Computed values

MgCd3Se2Te2 (P3m1) by HSE06 hybrid DFT → calculated Eg^dir 1.250 eV
AlSiGeTaO8 (I-4m2, #119), -0.5% biaxial strain in the (001) plane by DFT-LDA → calculated Eg^dir 4.155 eV
Hf2ZrTiO8 (P-42m, #111) by mBJ → calculated Eg^dir 4.508 eV
BaSr2Pb3O9 (P4/mmm, #123), on the lattice of BaSr2Ti3O9 by DFT (PBEsol) (remark: doubtful: the gap is so narrow that the bands may be crossed or inverted) → calculated Eg^dir 2.392 eV
Al3PAs2 (I-4m2, #119), +1.2% uniaxial strain along [001] by SCAN → calculated Eg^dir 2.179 eV
beta-silver bismuth selenide by HSE06@PBE → calculated Eg^dir 1.283 eV
ordered Mg0.75Zn0.25O (P4/mmm, #123) by PBE+D3(BJ) → calculated Eg^dir 3.547 eV
Ba2SrZr2SnO9 (P3m1, #156), +2% biaxial strain in the (0001) plane, other dimensions held by PBE0@PBE → calculated Eg^dir 6.503 eV
reidite (zirconium silicate) (I4_1/a, #88) by GW (G₀W₀@PBE) → calculated Eg^dir 6.292 eV
PbSrZr2O6 (P4/mmm, #123) by HSE06@PBE → calculated Eg^dir 4.499 eV
ordered Hf0.8Zr0.2Se2, ultrathin sheet, +2.4% biaxial strain in its plane by r2SCAN meta-GGA → calculated Eg^dir 1.221 eV
GeSi2N4 (Pm, #6), +1% uniaxial strain along [100] by DFT (PBE) → calculated Eg^dir 3.503 eV
SnSi5 (Imm2, #44) by PBE0@PBE → calculated Eg^dir 1.775 eV
ordered Zr0.5Ti0.5O2 (I-4m2, #119) by DFT (PBEsol) → calculated Eg^dir 2.583 eV [experiment: Zr0.5Ti0.5O2 (alloy, Pbcn): band gap = 3.65 eV (diffuse reflectance at room temperature)]
brookite titanium dioxide by HSE06 hybrid DFT → calculated Eg^dir 3.780 eV [experiment: band gap = 3.2 eV (brookite, direct)]
ordered Mg0.125Zn0.875O (Amm2, #38) by HSE06 hybrid DFT → calculated Eg^dir 2.664 eV